Compound	Theory	Average volume per atom [A^3/atom]	measured
wurtzite MgTe	r2SCAN+rVV10	33.4	volume = 33.00 Å³/atom (diffraction)